First-principles data

| Crystal | Symmetry | Case | measured | Theory | Theoretical band-gap energy [eV] |
|---|---|---|---|---|---|
| C2H4N2O2 | P2_1/c, no. 14 | at 6 GPa | - | HSE06+D3 | 4.67 |
| Ir3Pd5 | Cmmm, no. 65 | - | - | GGA-PBEsol | 0.00 |
| Ga2LaMgNi2 | P-3m1, no. 164 | (0001) biaxial strain, ε = +1.6% | - | PBEsol+DMFT | 0.00 |
| Co | Cmcm, no. 63 | FM | Co (phase not stated): band gap = 0 eV (a metal, no gap) | r²SCAN | 0.00 |
| wurtzite InSb | - | - | InSb (zinc blende, F-43m): band gap = 0.23 eV (literature experimental data extrapolated to 0 K) | WC | 0.00 |
| AlIn4N5 | Cm, no. 8 | - | - | HSE | 1.11 |
| C34H54S2 | P-1 | - | - | rVV10 | 2.55 |
| K3NbO2SSe | Cmc2_1, no. 36 | - | - | HSE12s | 3.92 |
| MnPtCu2 | P4/mmm | - | - | HSE03 | 0.00 |
| Br4Si | C2/c, no. 15 | - | - | DFT-LDA | 3.93 |
| Al2SbP | I-42d | at 0.5 GPa | - | AM05 | 0.76 |
| alpha-La2O6W | - | (001) biaxial strain, ε = -0.75% | - | r2SCAN+rVV10 | 3.21 |
| In2S8Zn5 | I-4m2, no. 119 | +1.6% axial strain along [110] at fixed cross-section | unstrained In2S8Zn5 (hexagonal): band gap = 2.84 eV | HSE | 2.59 |
| Fe3Ir2Ni6Pd | Pmm2, no. 25 | - | - | HSEsol | 0.00 |
| Kr | Fm-3m | at 1 GPa | Kr (solid, Fm-3m) at ambient pressure: band gap = 11.7 eV | DD-RSH-CAM | 12.06 |
| SiSn | P6_3mc, no. 186 | (0001) biaxial strain, ε = +1% | - | B3PW91 | 1.03 |